Simulation summary

Br4GeLi2 (space group P4/mmm)
functional: r²SCAN+rVV10
cell volume per atom: 23.9 Å3/atom

AlSbSrTe4 (space group Pnma)
functional: r²SCAN
cell volume per atom: 37.8 Å3/atom

As2KSbZn4 (space group R-3m)
functional: PBE
cell volume per atom: 24.2 Å3/atom

LiO4RbS (space group Pna2_1)
functional: PBE0
cell volume per atom: 15.3 Å3/atom
lab value: LiO4RbS (P21/c): volume = 15.01 Å³/atom (diffraction)

Ba4Ge15Si8 (space group Pm-3n)
functional: r²SCAN
cell volume per atom: 23.1 Å3/atom

C2F3Na7O6 (space group P-6)
functional: r²SCAN
cell volume per atom: 12.3 Å3/atom

Li2NiF5 (lithium nickel fluoride) (space group C2/m)
functional: r²SCAN+U
cell volume per atom: 10.5 Å3/atom

Li4Fe3O7 (lithium iron oxide) (space group C2/m)
functional: r²SCAN+U
cell volume per atom: 8.6 Å3/atom